compound & symmetry & theory & remark & result & experimental value \\
\hline
hexagonal ZrMn$_6$Ge$_6$ & P6/mmm & r2SCAN meta-GGA & - & average volume per atom 14.1 Å³/atom & volume 14.27 Å³/atom (diffraction) \\
hexagonal YPtAs & P6$_3$/mmc & r2SCAN meta-GGA & - & calculated density 9.84 g/cc; energy above the convex hull of competing phases -28 meV per atom; cohesive energy 5.60 eV atom⁻¹; N(E$_F$) 0.23 per eV per atom & - \\
AgAlBe$_2$S$_4$ & I$\bar{4}$, #82 & HSE06 hybrid DFT & - & calculated smallest valence-to-conduction band separation at the same k-point 3.80 eV & - \\
monoclinic Cu$_{16}$Hg$_8$Si$_7$PoTe$_{32}$ & Cm & HSEsol & - & magnetization M 0.00 μB/atom & - \\
Hf15Ti4C16As4 & R-3m & r2SCAN+rVV10 & - & average volume per atom 13.4 Å³/atom & - \\
orthorhombic W$_6$GaSi(001) surface & Pmma & r2SCAN meta-GGA & on (001), nearest to Ga and Si & H$_2$ dissociation barrier starting from the gas-phase molecule at the r2SCAN level 0.34 eV; TS energy for H$_2$ bond scission calculated with the r2SCAN meta-GGA 0.34 eV & - \\
cubic Th$_3$Ni$_3$Sb$_4$ & I$\bar{4}$3d & HSE06 hybrid DFT & - & calculated bandgap 1.01 eV & - \\
orthorhombic NbW$_3$Mo$_2$ & Imma & r2SCAN meta-GGA & - & calculated density 14.37 g/cc; energy above the convex hull of competing phases 9 meV per atom; cohesive energy 7.00 eV atom⁻¹; N(E$_F$) 0.40 per eV per atom & - \\
trigonal Bi$_2$Pt$_3$Te$_4$ & P$\bar{3}$m1 & r2SCAN+D4 & - & shear modulus 26 GPa; elastic modulus (E) 66 GPa & - \\
tetragonal BaAlSi & P4/nmm & r2SCAN meta-GGA & - & E$_f$ -0.39 eV atom⁻¹ & - \\
Na2Sr7O8 & R-3m & G0W0 from r2SCAN & - & calculated QP gap at the G0W0 level 5.83 eV & - \\
rhombohedral Pt$_2$MoP$_7$F$_{24}$(11$\bar{2}$0) surface & R3m & r2SCAN+rVV10 & - & ionisation energy 5.86 eV & - \\